formula, space group, system, theory, remark, highest optical phonon frequency at Γ [cm⁻¹], experiment
hcp Li, -, -, RPBE, without LO-TO splitting, 323, -
cubic Co2NiSi, "Fm-3m, no. 225", -, GGA-PBEsol, without LO-TO splitting, 326, -
tetragonal CuAgBr2, "P-4m2, no. 115", -, vdW-DF-cx, without LO-TO splitting, 164, -
clausthalite (PbSe), -, -, GGA-PBEsol, without LO-TO splitting, 50, zone-centre TO phonon 44 cm⁻¹ (300 K)
alpha-Co, -, "ε_biax = +1.6% in the (0001) plane, all other strains zero", r²SCAN, without LO-TO splitting, 107, -
CuPt-ordered InGaSb2, R3m, -1% biaxial strain in the (0001) plane, GGA-PBEsol, without LO-TO splitting, 209, -
tetragonal GaH2F, "P4/mmm, no. 123", -, GGA-PBE, without LO-TO splitting, 1687, -
wurtzite InN, "P6_3mc, no. 186", -, GGA-PBEsol, without LO-TO splitting, 560, "InN (F-43m): highest zone-centre phonon 457 cm⁻¹ (film, Raman scattering)"
orthorhombic Al2GaBN4, "Pmm2, no. 25", -, rev-vdW-DF2, without LO-TO splitting, 1079, -
antiperovskite Sr3SnO, Pm-3m, "-3% uniaxial strain along [110], other dimensions held", GGA-PBE, without LO-TO splitting, 261, -
cubic OsTi, "Pm-3m, no. 221", fixed HfOs cell, GGA-PBEsol, without LO-TO splitting, 144, -
CdI2-type PtSe2, -, under 1 GPa, PBE+D3(BJ), without LO-TO splitting, 218, -